Calculated properties

L10 FePt (P4/mmm) was studied in SevenNet-0 (machine-learned potential) (remark: without LO-TO splitting), where its highest zone-center phonon equals 139 cm-1. the barium scandium niobium oxide Ba2ScNbO6 (Amm2) was studied in MACE-MPA-0 (machine-learned potential), where its volume equals 14.7 Å³/atom. Within SCAN, the magnesium oxide MgO (Fm-3m) ((001) biaxial strain, ε = +1.2%) is found to have a volume of 9.4 Å³/atom. Measurements on unstrained MgO (Fm-3m) find a volume of 9.34 Å³/atom (diffraction). Within PET-OMat-S (machine-learned potential), paraelectric LiNbO3 ((11-20) biaxial strain, ε_∥ = +1.5%, ε_⊥ = 0) is found to have an energy relative to the unstrained cell of 5.212 meV/atom and a mean in-plane stress, positive in tension of 4.903 GPa. Within PBEsol, the gallium indium arsenide Ga5InAs6 (P3m1) is found to have a volume of 23.9 Å³/atom. Within PBEsol, cubic KNbO3 (strained +0.75% in shear between [001] and [110]) is found to have a mean distance to the nearest neighbour of 2.155 Å, a shortest distance from K to its first shell of neighbours of 2.809 Å and a longest distance from K to its first shell of neighbours of 2.824 Å. Hg1 S1 Se1 Zn1 (R3m) was studied in Stillinger-Weber (force field), where its volume equals 24.0 Å³/atom. Within PBEsol, a 2D sheet of Bi1 Sb1 Se1 Te2 (+1.5% in-plane uniaxial strain perpendicular to the shortest lattice vector) is found to have an ionization potential of 5.17 eV. the indium scandium selenide InScSe3 (P63/mmc) was studied in LDA, where its volume equals 25.6 Å³/atom. Within RPBE, the Y-Mn-Co-Pb compound Y2MnCoPb2 (P-4m2) is found to have a volume of 24.1 Å³/atom. Within GFN1-xTB (tight binding), B8N7P (Cm) (+1.6% uniaxial strain along [100], other dimensions held) is found to have a computed smallest direct gap of 4.082 eV. Within PBEsol, the indium gallium aluminum oxide InGa2AlO6 (R3) ((0001) biaxial strain, ε = -3%) is found to have a strain normal to the (0001) plane of 2.403 %. Within PBEsol, Ba1 Mg1 O8 P2 Rb2 (P-3m1) (remark: doubtful) is found to have a hole mass (harmonic mean over directions) of 2.257 m_e. the cadmium zinc tungsten oxide CdZnW2O8 (P2) was studied in PBEsol, where its bulk modulus equals 139 GPa. zinc-blende BN was studied in HSE06@PBE, where its computed smallest direct gap equals 10.62 eV. When BN (hexagonal layered, P63/mmc) is measured, the smallest direct gap is 6.36 eV (film, 300 K, photocurrent excitation spectroscopy). Within PET-OMAD-S (machine-learned potential), orthorhombic CaF2 (remark: without LO-TO splitting) is found to have a highest zone-center phonon of 412 cm-1. In experiments on CaF2 (fluorite, Fm-3m), the highest zone-centre phonon is 320 cm⁻¹ (Raman spectroscopy).